Compound; Symmetry; Case; Theory; Remark; Result; lab value
antifluorite Be2B; -; -; rVV10; -; formation energy 0.07 eV per atom; formation enthalpy = -16.7 kcal/mol (298 K)
orthorhombic PdS2; Pbca; structure from r2SCAN with the rVV10 vdW correction; HSE06; -; calculated direct band gap 1.73 eV; -
cubic SiP2; -; -; B3LYP; -; lattice constant a 5.786 Å; a = 5.704 Å (cubic pyrite-type, powder X-ray diffraction)
Nb2CAs MAX phase; P63/mmc; -; HSE06+D3; without LO-TO splitting; highest phonon wavenumber at q = 0 (without LO–TO splitting) 665 1/cm; -